First-principles data

compound; symmetry; method; average volume per atom [Å^3/atom]; experiment
Si3As4O12; P1, no. 1; r2SCAN+rVV10; 14.3; -
Sc5MgOs4; P4/m, no. 83; PBEsol; 17.0; -
GeO2; I4/m; r2SCAN+U; 11.3; GeO2 (P42/mnm): volume 9.23 Å³/atom (diffraction)
ThOBr; P4/nmm, no. 129; r2SCAN+rVV10; 21.2; -
Ni2FeS3; P63/mcm, no. 193; r2SCAN; 14.6; -
CdSe; Fm-3m; r2SCANh; 22.9; CdSe (P63mc): volume 28.05 Å³/atom (diffraction)
GeSiTe3; R3m, no. 160; r2SCAN+D4; 27.7; -
AgSi2SbAs2; Cmc21, no. 36; HSE06+D3; 23.1; -
WSbI; P63mc, no. 186; r2SCAN+rVV10; 25.4; -
BaCu2Se2; I4/mmm; r2SCAN; 21.5; volume 21.52 Å³/atom (diffraction)
PbBiMnO4; Pbam, no. 55; r2SCAN; 16.2; -
TlMnAlO5; Pbam, no. 55; r2SCAN+U; 10.6; -
CsLaIn4I8; P1; r2SCAN+rVV10; 40.3; -
Ag2HgO2; C2/m, no. 12; r2SCAN+rVV10; 17.1; Ag2HgO2 (P43212): volume 16.05 Å³/atom (diffraction)
Ca2MgTe3; R-3m, no. 166; r2SCAN+rVV10; 29.9; -
B3N3H2; Pmmn, no. 59; r2SCAN+rVV10; 9.0; -
Sr2AuTe; Cmcm; r2SCAN+rVV10; 33.4; -
SrOs3PtSb12; R-3, no. 148; r2SCAN; 24.4; -
Ga3Mo2Se7; P-6, no. 174; r2SCAN+rVV10; 23.5; -
LiGaAl2GeAs4; R3m, no. 160; r2SCAN; 22.8; -
BaSr2PN; P63/mmc, no. 194; r2SCAN; 27.0; -
Zr2Co2SnTe; Pmc21, no. 26; r2SCAN+rVV10; 17.8; -
Nd2WO6; P2/c, no. 13; r2SCAN+U; 13.7; Nd2WO6 (C2/c): volume 13.86 Å³/atom (diffraction)
InSeBr; P21/c; HSE06+D3; 27.2; -